First-principles data

1. tetragonal Y2Sc2Ge2N (I4/mmm, #139), neutral C in an interstitial position, 35-atom cell: HSE06 density of states within about 0.4 eV of the Fermi level 0.381 states/eV per atom
2. tetragonal Sn2TiO4 (P4_2/mbc, #135): DD-RSH-CAM calculated widest gap near the Fermi level 2.080 eV, calculated gap between filled and empty levels 2.080 eV [lab value: optical gap = 1.5 eV (roughly, the onset of the photovoltage, at an unstated temperature, by surface photovoltage spectroscopy, on a powder)]
3. orthorhombic SiO2 (P2_12_12_1, #19), Pt substitutional on Si (site 1 of 2), 12.5% Pt: DD-PBE0 calculated gap between filled and empty levels 4.912 eV, net spin moment of the cell 2 μB, largest spin moment on one atom 0.949 μB
4. orthorhombic Au6AgBi5In4 (Fmmm, #69): PBEsol mean distance from Bi to its 12 nearest neighbours 3.202 Å